Calculated properties

We ran RPA@r2SCAN on SnAlAgS4 (I-4) and found that its formation energy from the elements is -0.81 eV/atom.
When Zr2Y2GeSi (P4mm) is calculated with PET-OMat-S (machine-learned potential), the G_Hill is 36.92 GPa, the Young's modulus (Voigt–Reuss–Hill average) is 95.53 GPa, the single-crystal elastic constant C11 is 103.0 GPa, the single-crystal elastic constant C12 is 66.17 GPa, the single-crystal elastic constant C13 is 56.08 GPa and the single-crystal elastic constant C33 is 135.0 GPa.
When Zr2AsPTeSe (Cm) is calculated with MACE-MPA-0 (machine-learned potential), the largest normal-mode wavenumber at the simulation cell's Brillouin-zone center is 256.2 cm-1 and the formation energy referenced to the Imm2 phases of Zr2As2TeSe and Zr2P2TeSe is 5.720 meV/atom.
When InB3N2Sb2 (P-4m2) is calculated with HSE06, the softest optical mode frequency at q = 0 (negative if unstable) is -550.8 cm-1.
When In2Ir2YMg (P-3m1) is calculated with HSE06, the incompressibility is 104 GPa.
When half-Heusler IrNbGe (F-43m) is calculated with PET-OMAD-S (machine-learned potential), the volume per atom is 17.7 Å³/atom. Measurements on IrNbGe (Pnma) find a volume of 15.52 Å³/atom (diffraction).
We ran vdW-DF2 on wurtzite InN (uniaxially strained by -0.8% along [11-20]) and found that its volume per atom is 17.1 Å³/atom. Measurements on unstrained InN (P63mc) find a volume of 15.39 Å³/atom (diffraction).
When Mo3TiS6Te2 (P3m1) (using the ZrMo3S6Te2 cell parameters) is calculated with r2SCAN+D3(BJ) (remark: without LO-TO splitting), the ω_max(Γ) is 435 cm-1.
We ran MACE-MPA-0 (machine-learned potential) on InAu2Pt (P4/mmm) and found that its G_Hill is 25.30 GPa, its Young's modulus (Voigt–Reuss–Hill average) is 71.58 GPa, its single-crystal elastic constant C11 is 172.9 GPa, its single-crystal elastic constant C12 is 135.2 GPa, its single-crystal elastic constant C13 is 121.4 GPa and its single-crystal elastic constant C33 is 161.7 GPa.
We ran HSE06 on MnLaSbO6 (P312) and found that its total magnetic moment per atom is 0.33 Bohr magnetons per atom.
We ran PET-OMat-S (machine-learned potential) on GaLaSe2 (Pmn21) and found that its formation energy from the elements is -1.39 eV/atom.
We ran HSE06 on PdV3Ti2 (R-3m) (using the Ti2V3Ni cell parameters) (remark: without LO-TO splitting) and found that its ω_max(Γ) is 422 cm-1.
We ran r²SCAN on MoCs2OBr5 (I4mm) (biaxial ε_∥ = +3%, (001) plane) (remark: without LO-TO splitting) and found that its ω_max(Γ) is 982 cm-1.
When Ta4N3 (I4/mmm) (+2.4% [001] uniaxial strain, lateral dimensions fixed) is calculated with PBEsol, the calculated E_gap is 0.00 eV.
We ran PET-OMAD-S (machine-learned potential) on Be2CdS2Se (Imm2) (uniaxially strained by +1.6% along [100]) and found that its volume per atom is 18.1 Å³/atom.
We ran PET-OMat-S (machine-learned potential) on Ga2MgTe4 (I-4) and found that its formation energy from the elements is -0.49 eV/atom.
We ran HSE06 on ZnMg3Si2O8 (Cm) (remark: doubtful: the cell and its end members may not have kept one structure) and found that its formation energy referenced to the Cmc21 phases of Mg2SiO4 and Zn2SiO4 is 0.439 meV/atom.
When BiY2O2 (I4/mmm) (biaxial ε_∥ = +2.4%, (100) plane) is calculated with SevenNet-l3i5 (machine-learned potential), the volume per atom is 21.2 Å³/atom.
When W5V3 (Im-3m) (biaxial ε_∥ = -0.75%, (110) plane) is calculated with PET-OMat-S (machine-learned potential) (remark: without LO-TO splitting), the ω_max(Γ) is 299 cm-1.
We ran MACE-MPA-0 (machine-learned potential) on Co8Lu3Yb (P-4m2) and found that its G_Hill is 36.48 GPa, its Young's modulus (Voigt–Reuss–Hill average) is 99.72 GPa, its largest normal-mode wavenumber at the simulation cell's Brillouin-zone center is 244.0 cm-1, its formation energy referenced to the Fd-3m phases of YbCo2 and LuCo2 is -25.02 meV/atom, its Hill-averaged Poisson ratio is 0.367 and its polycrystalline P-wave velocity is 3.993 km/s.
When RbFe2As2 (I4/mmm) is calculated with r²SCAN, the calculated E_gap is 0.00 eV. Measurements on it find a band gap of 0 eV (a metal, no gap).
We ran HSE06 on Mo2Ti (Fd-3m) and found that its formation energy from the elements is 0.01 eV/atom.
We ran PBEsol on AuSrO2 (C2/m) and found that its volume per atom is 15.5 Å³/atom.
When Mo9W2Nb (Immm) is calculated with PET-OMat-S (machine-learned potential), the softest optical mode frequency at q = 0 (negative if unstable) is 130.5 cm-1.
When GaTe (R-3m) is calculated with r2SCAN+D3(BJ), the calculated lowest direct band-gap energy E_dir is 0.935 eV. As measured, GaTe (P63/mmc) has a smallest direct gap of 1.45 eV (film, optical transmission).
We ran r2SCAN+D3(BJ)-ATM on ZnHg2Mg2S5 (Cm) (remark: doubtful) and found that its orientationally averaged effective hole mass (harmonic average) is 0.482 mₑ.
We ran optB88-vdW on HfTaNi4Si4 (Cmmm) and found that its volume per atom is 13.3 Å³/atom.
When GaInCa6O2 (Fm-3m) is calculated with MACE-MPA-0 (machine-learned potential) (remark: without LO-TO splitting), the ω_max(Γ) is 299 cm-1.
When Ti4NbCo3 (P4/mmm) is calculated with PET-OMat-S (machine-learned potential), the formation energy from the elements is -0.29 eV/atom.
We ran r2SCAN+D3(BJ) on ZrHf4S9Te (P3m1) (remark: without LO-TO splitting) and found that its ω_max(Γ) is 351 cm-1.
When InGeSbTe3 (P3m1) is calculated with PBEsol, the incompressibility is 42 GPa.
When Al2GaIn2P3Sb2 (Cm) is calculated with HSE06, the volume per atom is 25.6 Å³/atom.